DFT results

PET-OMAD-S (machine-learned potential) gives ordered CuIn0.75Al0.25O2 (P2/m) (+1% uniaxial strain along [001], other dimensions held) a strain energy Es of 1.463 meV atom⁻¹ and a uniaxial stress (tension positive) of 3.630 GPa.
PET-OMat-S (machine-learned potential) gives SnOS (P213) (+3% uniaxial strain along [110]) a strain energy Es of 2.101 meV atom⁻¹ and a uniaxial stress (tension positive) of 1.389 GPa.
PET-OMat-S (machine-learned potential) gives a 2D sheet of ordered In0.5Ga0.5Se (+1.6% uniaxial strain in its plane, at right angles to a shortest lattice vector, other dimensions held) a strain energy Es of 1.468 meV atom⁻¹ and a uniaxial membrane stress (negative in compression) of 0.850 N/m.
DFT (PBEsol) predicts that Co4HfTaSi4 (Cmmm) (remark: doubtful: it includes the strain energy of another functional's geometry) has a formation enthalpy of -0.68 eV atom⁻¹.
PET-OMat-S (machine-learned potential) predicts that ordered Hf0.5Ti0.5WO4 (Pmmm) (-0.8% biaxial strain in the (010) plane) (remark: doubtful: it relaxed to a cell whose proportions differ from the given one's by over 8%) has a strain energy Es of 2.641 meV atom⁻¹ and a ⟨σ∥⟩ (tension positive) of -4.561 GPa.
DFT-LDA gives a 2D sheet of gallium selenide (GaSe) (+1.5% uniaxial strain along a shortest lattice vector) a conduction band minimum below the vacuum level of 3.98 eV.
In the lab, MgO (Fm-3m) shows a volume of 9.34 Å³/atom (diffraction). PBE+D3 predicts that MgO (Fm-3m) has a cell volume per atom of 9.4 Å^3/atom.
DFT (PBEsol) predicts that fluorite-type NiSi2 (at 12 GPa) has a minimum optical phonon frequency ω_min at the Γ point (imaginary modes negative) of 352.3 cm^-1.
PBE+D4 predicts that sodium silver boride (NaAgB2) (P-6m2) (at 6 GPa) has a cell volume per atom of 12.1 Å^3/atom.
DFT (PBEsol) predicts that Hf2Ti3SiCN3 (Imm2) (at 4.5 GPa) has a distance from carbon to the furthest atom in its first coordination sphere of 2.245 Å and a volumetric strain of -2.959 %.
Experimentally, C (Fd-3m) has a smallest direct gap of 7.3 eV (ultraviolet reflectance with Kramers-Kronig analysis). B3LYP gives lonsdaleite (C) (P63/mmc) a calculated minimum direct band gap of 6.909 eV.
DFT (PBEsol) gives NaSbF6 (Fm-3m) (+1.6% uniaxial strain along [110]) a mean electronic dielectric constant ε∞ of 1.749, a long-wavelength index of refraction (isotropic average) of 1.323 and a minimum optical phonon frequency ω_min at the Γ point (imaginary modes negative) of -29.64 cm^-1.
DFT (PBE) predicts that hafnium vanadium phosphide (HfVP2) (Imm2) has a density of 7.602 g/cm^3, an average nearest-neighbor distance ⟨dNN⟩ of 2.479 Å, an a of 3.265 Å, a unit-cell parameter b of 3.374 Å, a unit-cell edge length c of 11.56 Å and a ⟨dNN⟩ (Hf site, 6-fold coordination) of 2.615 Å.
SCAN gives calcium titanium niobium oxide (Ca2TiNbO6) (P4/mmm) (on the lattice of Sr2TiNbO6) an electronic DOS in a window of about ±0.2 eV centered on the Fermi energy of 0.203 states/eV per atom.
DFT-LDA predicts that a 2D sheet of indium telluride (InTe) has an ionization potential of 5.66 eV.
DFT (PBEsol) gives wurtzite AlN a harmonic mean of the directional hole effective masses of 0.636 mₑ.
DFT (PBEsol) gives thallium sodium silver oxide (TlNa2AgO2) (I4mm) an elastic constant C13 of 29.64 GPa, an elastic constant C33 of 48.28 GPa, an elastic constant C44 of 3.23 GPa and a Poisson's ratio (Voigt–Reuss–Hill average) of 0.378.
PET-OMat-S (machine-learned potential) predicts that IrCo2Ni intermetallic (P3m1) (+1% uniaxial strain along [1-100]) has a cell volume per atom of 12.1 Å^3/atom.
When Sc2Si2O7 (C2/m) at ambient pressure is measured, the volume is 11.47 Å³/atom (diffraction). DFT (PBEsol) gives pyrochlore Sc2Si2O7 (at 6 GPa) a cell volume per atom of 8.9 Å^3/atom.
HSEsol predicts that GaB2N2P (Cm) has a calculated E_gap of 2.17 eV.
Measurements on unstrained TiO2 (anatase, I41/amd) find a smallest direct gap of 3.5 eV. HSEsol predicts that TiO2-II (Pbcn) (-0.5% biaxial strain in the (001) plane) has a calculated minimum direct band gap of 4.119 eV.
rSCAN predicts that ordered Al0.5Ga0.5P (P-4m2) (remark: without LO-TO splitting) has a maximum zone-center phonon frequency (no LO-TO splitting) of 439 cm^-1.
DFT (PBE) predicts that a 2D sheet of molybdenum telluride (MoTe2) (+1.5% uniaxial strain along a shortest lattice vector) has an in-plane lateral strain of -0.443 %.
DFT-LDA gives VPt2Se4Te2 (C2/m) a cell volume per atom of 21.6 Å^3/atom.
PBEsol+D3(BJ) predicts that Hg2AsI (R3m) (+1.6% biaxial strain in the (0001) plane) has an electronic DOS in a window of about ±0.2 eV centered on the Fermi energy of 0.087 states/eV per atom.
DFT (PBE) predicts that ordered GaP0.5Sb0.5 (R3m) (remark: without LO-TO splitting) has a maximum zone-center phonon frequency (no LO-TO splitting) of 329 cm^-1.
DFT (PBEsol) gives HfGeSi4N8 (Pm) (-1.2% biaxial strain in the (001) plane) a cell volume per atom of 11.5 Å^3/atom.
DFT-LDA predicts that tungsten molybdenum rhenium selenide (WMo2ReSe8) (Pmm2) has an electronic DOS in a window of about ±0.4 eV centered on the Fermi energy of 0.224 states/eV per atom.
PW91 predicts that indium niobium oxide (InNbO4) (Cmmm) (remark: doubtful: it includes the strain energy of another functional's geometry) has a formation enthalpy of -2.21 eV atom⁻¹.
DFT (PBE) predicts that ordered Sn0.25Ge0.25Si0.5O2 (Pm) (+2% biaxial strain in the (010) plane, other dimensions held) has an average nearest-neighbor distance ⟨dNN⟩ of 1.883 Å, a distance from oxygen to the closest atom in its first coordination shell of 1.836 Å and a distance from oxygen to the furthest atom in its first coordination sphere of 2.176 Å.
DFT (PBEsol) predicts that cubic AlLaO3 (Pm-3m) (+1% uniaxial strain along [110]) (remark: doubtful) has a harmonic mean of the directional hole effective masses of 0.935 mₑ.
DFT (r2SCAN) gives ScRuGe (P-62m) (-3.6% biaxial strain in the (0001) plane) a calculated E_gap of 0.00 eV.